Task: estimate the PET-OMat-S (machine-learned potential) result for CuAu-I GaAlAs<sub>2</sub>.
Answer: V/N 23.7 Å3/atom

Q: What does MACE-MPA-0 (machine-learned potential) give for cristobalite-type boron arsenate (I-4, no. 82)?
A: The V/N is 12.3 Å3/atom.
Experimentally, BAsO4 (I-4) has a volume of 11.26 Å³/atom (diffraction).

Q: What does GFN1-xTB (tight binding) give for HfTi3O8 (Immm) (+1.5% biaxial strain in the (001) plane) (remark: doubtful)?
A: The electron effective mass is 1.40 m_e.

Q: What does PBE give for CuInO2 (Pna21)?
A: The V/N is 17.9 Å3/atom.
In the lab, CuInO2 (R-3m) shows a volume of 13.60 Å³/atom (diffraction).

Task: estimate the r2SCAN result for In<sub>2</sub>Ga<sub>3</sub>AlSb<sub>6</sub> (P3m1, no. 156).
Answer: V/N 31.1 Å3/atom

Q: What does PBE give for PtSi (platinum silicide) (Fm-3m, no. 225)?
A: The bulk elastic modulus is 165 GPa.

Q: What does LDA give for W2Hf2SeSTe6 (Pm)?
A: The D(E) averaged from about 0.4 eV below to about 0.4 eV above E<sub>F</sub> is 0.395 states/eV per atom.

Q: What does MACE-MPA-0 (machine-learned potential) give for LaCuOSe (lanthanum copper oxyselenide) (P4/nmm, no. 129) (under biaxial strain of +1% in the (110) plane)?
A: The elastic strain energy is 1.354 meV/atom and the avg. in-plane stress (+ = tension) is 1.176 GPa.

Task: estimate the WC result for CoF2 (P42/mnm).
Answer: theoretical bandgap 0.00 eV

Task: estimate the PBEsol result for ScCuS<sub>2</sub> (P3m1, no. 156).
Answer: min. optical phonon freq. at Γ (imag. as negative) 108.7 1/cm, average high-frequency dielectric constant 10.99 and n<sub>∞</sub> (orientational average) 3.316

Q: What does PBE+U give for K<sub>2</sub>NiAlF<sub>7</sub> (Imma, no. 74)?
A: The largest on-site spin moment is 1.850 μ_B.

Q: What does LAK give for YScN<sub>2</sub> (Cm, no. 8) (remark: doubtful: it includes the strain energy of another functional's geometry)?
A: The energy difference ΔE with respect to the C2/m ordered configuration is -4.155 meV/atom.